DFT results

* orthorhombic La6GePb2 (Amm2, #38): HSE density of states within about 0.2 eV of the Fermi energy 0.650 states/eV per atom
* HfZrSi4C6 (Cm), +2% biaxial strain in the (001) plane: QSGW calculated direct band gap 1.293 eV
* cubic U-Ni-Zn compound UNi4Zn (F-43m, #216), +1.6% equibiaxial strain in (001): r²SCAN density of states within about 0.2 eV of the Fermi energy 0.948 states/eV per atom, E_strain 4.602 meV/atom, direction-averaged in-plane stress σ_ip (positive for tension) 3.569 GPa
* orthorhombic silver thallium sulfide (AgTlS2) (Amm2, #38): PET-OMat-S (machine-learned potential) formation energy -0.11 eV per atom
* monoclinic NaP3O8 (C2/m, #12): HSE average volume per atom 11.4 A^3/atom
* Al3LuSc2O9 (P3m1): GGA-PBEsol formation energy -3.08 eV per atom
* orthorhombic Al4N3P (Amm2, #38): vdW-DF2 frequency of the lowest Γ-point optical mode (negative values denote imaginary frequencies) 166.2 cm⁻¹
* tetragonal V-Pd compound VPd7 (I4/mmm, #139), +3% (110) biaxial strain, out-of-plane dimension fixed: r²SCAN ⟨d_NN⟩ 2.732 Å, shortest V nearest-neighbour distance 2.720 Å, longest V–neighbour distance in the first coordination sphere 2.848 Å
* hexagonal barium zinc silicide (BaZnSi) (P63/mmc, #194): LDA (remark: doubtful: it includes the strain energy of another functional's geometry) formation energy -0.40 eV per atom
* tetragonal UAsTe (P4/nmm, #129), +3% equibiaxial strain in (001): MACE-MPA-0 (machine-learned potential) average volume per atom 25.7 A^3/atom; vs experimental value: unstrained UAsTe (P4/nmm): volume 25.36 Å³/atom (diffraction)
* rhombohedral Al-Co-Ag compound AlCo3Ag (R3m, #160): PBEsol+DMFT largest lasting magnetic moment of any d shell in the paramagnetic regime 1.361 μ_B, maximum equal-time d-shell moment 1.788 μ_B, mass enhancement m*/m 3.428
* SiC (P3m1), -1% biaxial strain in the (11-20) plane: GW (G0W0@r²SCAN) calculated direct band gap 4.034 eV; vs experimental value: unstrained SiC (3C, F-43m): smallest direct gap 6.0 eV (298 K)
* trigonal Pt-Pd compound Pt7Pd2 (P-31m, #162): r²SCAN average volume per atom 15.2 A^3/atom
* In3PbBi (P21/m): HSE calculated VBM–CBM gap 0.00 eV
* orthorhombic tantalum tin selenide (Ta2SnSe4) (Imm2, #44): PET-OMat-S (machine-learned potential) average volume per atom 24.3 A^3/atom
* triclinic C2H8Cl2N4S2Zn (P-1, #2): rVV10 (remark: doubtful) CBM effective mass 4.86 m0
* PbCoS2 (P4/nmm), spins alternating (100) planes: r²SCAN (remark: doubtful) maximum atom-resolved spin moment 1.177 μ_B
* tetragonal Rb-Zn-Bi compound RbZnBi (P4/nmm, #129): GGA-PBEsol formation energy -0.24 eV per atom
* Fe5PtPd3Ni (P4mm), -0.5% biaxial strain in the (100) plane: SevenNet-l3i5 (machine-learned potential) average volume per atom 13.5 A^3/atom
* orthorhombic barium molybdenum nitride (Ba3MoN3) (Cmcm, #63): r²SCAN density of states within about 0.4 eV of the Fermi energy 0.390 states/eV per atom
* B2 barium sulfide, at 6 GPa: GLLB-SC CBM effective mass 0.36 m0
* 2H-tungsten ditelluride, at 3 GPa: r²SCAN+rVV10 strong-absorption onset (α = 10 μm⁻¹) 1.500 eV, reflectance at 589 nm 43.21 %, refractive index n (λ = 589 nm) 4.530, extinction coefficient κ (λ = 589 nm) 1.151, refractive index n (λ = 193 nm) 1.475, extinction coefficient κ (λ = 193 nm) 2.372
* hexagonal WReS2Se2 (P-6m2, #187): rev-vdW-DF2 average volume per atom 19.5 A^3/atom
* rhombohedral potassium iron fluoride (KFeF6) (R-3, #148): r²SCAN strong-absorption onset (α = 10 μm⁻¹) 2.608 eV, reflectance at 589 nm 15.95 %, refractive index n (λ = 589 nm) 2.329, extinction coefficient κ (λ = 589 nm) 0.017, refractive index n (λ = 193 nm) 1.904, extinction coefficient κ (λ = 193 nm) 1.017
* rhombohedral scandium yttrium aluminum nitride (Sc3Y2Al2N7) (R3m, #160): r²SCANh+SOC average volume per atom 11.3 A^3/atom
* ZrMn2Al5 (I4/mmm): r²SCAN calculated density 4.550 g/cm^3, ⟨d_NN⟩ 2.627 Å, a-axis length 3.967 Å, cell length c 15.59 Å, mean Zr-site bond distance (CN = 12) 2.890 Å
* C4H12Si (Pnma), at 4 GPa: DD-PBE0 calculated direct band gap 9.746 eV
* InGa2 (I4/mmm): r²SCAN formation energy 0.12 eV per atom
* hexagonal sodium indium gallium nitride (Na3In3Ga2N6) (P-6, #174): WC (remark: doubtful: it includes the strain energy of another functional's geometry) formation energy 0.16 eV per atom
* orthorhombic vanadium disulfide (VS2) (Fmm2, #42): r²SCAN+D3(BJ) density of states within about 0.2 eV of the Fermi energy 0.206 states/eV per atom, mean carrier speed at the Fermi energy 1.478 10⁵ m/s, DOS spin polarization near E_F -70.41 %, maximum atom-resolved spin moment 1.012 μ_B
* ZrTi2SnS8 (C2/m): PET-MAD-S 1.6 (machine-learned potential) (remark: without LO-TO splitting) highest-frequency Γ mode without LO–TO splitting 367 cm⁻¹
* orthorhombic Pb2Cd2S3Se (Pmm2, #25): r²SCAN average volume per atom 31.2 A^3/atom